BaHfGe2Cl [Cc, no. 9], substitutional Sn impurity at the Ge site (4-fold site), 25% Sn substitution by AM05 => density of states within about 0.4 eV of the Fermi level 0.436 states/eV per atom
ordered Ta0.25Nb0.75N [Cm, no. 8], substitutional P impurity at the N site (next to 6 Nb), 1 of 12 replaced by DFT (PBEsol) => density of states within about 0.4 eV of the Fermi level 0.166 states/eV per atom
ordered NbAs0.5P0.5 [Imm2, no. 44], substitutional Si impurity at the P site, 20% Si substitution by RPBE (remark: doubtful) => density of states within about 0.4 eV of the Fermi level 0.342 states/eV per atom
NbPt2Si3 [Pmc21, no. 26], substitutional As impurity at the Si site (next to 1 Nb, 5 Pt and 2 Si), 1 of 12 replaced by DFT (PBEsol) => density of states within about 0.4 eV of the Fermi level 0.286 states/eV per atom
AuIn [Pm, no. 6] by r2SCAN meta-GGA => density of states within about 0.4 eV of the Fermi level 0.311 states/eV per atom
alpha-SnO, neutral interstitial Li atom, biaxially strained by -0.75% in the (001) plane, cell of 32 atoms by vdW-DF => density of states within about 0.4 eV of the Fermi level 0.065 states/eV per atom
InNa3O2 [Pmmm] by DFT-LDA => density of states within about 0.4 eV of the Fermi level 0.241 states/eV per atom
FeAl [R-3m, no. 166] by WC => density of states within about 0.4 eV of the Fermi level 1.062 states/eV per atom, spin polarisation near the Fermi level -61.79 %, largest spin moment on one atom 0.707 μB; vs experimental value: FeAl (Pm-3m): ordered moment 0 μB (for Fe)
Sr2Cu6P5 [Fmmm], As substituting for P (site 3 of 3), 1 in 10 by r2SCAN meta-GGA => density of states within about 0.4 eV of the Fermi level 0.203 states/eV per atom
ordered Sr0.5Ca0.5 [P4/mmm, no. 123] by r2SCAN meta-GGA => density of states within about 0.4 eV of the Fermi level 1.136 states/eV per atom, energy of mixing from Ca and Sr in the Fm-3m structure 15.97 meV/atom
SnSi3C2Ge2 [R3m], Bi substituting for Sn, 1 in 4 by rSCAN => density of states within about 0.4 eV of the Fermi level 0.163 states/eV per atom
Sr2TiMoO6 [I4/m, no. 87], neutral O vacancy (site 1 of 2), supercell of 30 atoms by DFT-LDA => density of states within about 0.4 eV of the Fermi level 0.390 states/eV per atom